First-principles data

Q: What does LDA give for VTa2NbN4 (P3m1) (at 6 GPa)?
A: The calculated band gap Eg is 0.00 eV.

Q: What does PET-OMAD-S (machine-learned potential) give for NbScGe₄ (F222, no. 22)?
A: The Voigt–Reuss–Hill shear modulus is 76.10 GPa and the Young's modulus (Voigt–Reuss–Hill average) is 186.6 GPa.

Task: estimate the WC result for an ultrathin sheet of GeSe.
Answer: ionization potential (IP) 4.33 eV

Q: What does HSE06 give for HfO₂ (P-3m1, no. 164)?
A: The calculated minimum vertical band gap is 6.551 eV.
In the lab, HfO2 (phase not stated) shows a smallest direct gap of 5.9 eV.

Q: What does PBEsol give for NiNaO₂ (Cmcm, no. 63) (AFM, alternating (001) planes)?
A: The mean atomic volume is 9.8 Å^3/atom.
Experimentally, NiNaO2 (C2/m) has a volume of 9.98 Å³/atom (diffraction).

Task: estimate the PBE0@PBE result for tetragonal SnK₂Cl₆ (+1.5% axial strain in the [001] direction).
Answer: calculated band gap Eg 4.89 eV

Task: estimate the r2SCAN result for BaMnAsBi (I4/mmm, no. 139) (remark: doubtful: it includes the strain energy of another functional's geometry).
Answer: E_f -0.89 eV atom⁻¹

Q: What does r2SCAN give for In₂PSb (R3m, no. 160) (at 4 gigapascals)?
A: The calculated band gap Eg is 0.00 eV.

Q: What does PBE give for an ultrathin sheet of TaBiSe₄ (in-plane uniaxial ε = +1%, ⊥ shortest lattice translation, other dimensions kept constant)?
A: The electron work function is 5.51 eV.

Task: estimate the PBEsol result for MoN (P6₃/mmc, no. 194).
Answer: density ρ 9.306 g/cm3, nearest-neighbor distance averaged over all atoms 2.146 angstrom, a 2.832 angstrom, lattice parameter c 11.30 angstrom and minimum distance from Mo to any other atom 2.131 angstrom
In the lab, MoN (phase not stated) shows a density of 9180 kg/m³.

Task: estimate the revPBE+D3 result for Cd₆SSe₂Te₃ (Cm, no. 8) (under biaxial strain of -0.75% in the (001) plane).
Answer: calculated band gap Eg 0.38 eV

Q: What does SevenNet-l3i5 (machine-learned potential) give for cubic perovskite HfCaO₃ (Pm-3m, no. 221) (at 4 gigapascals)?
A: The mean atomic volume is 13.5 Å^3/atom.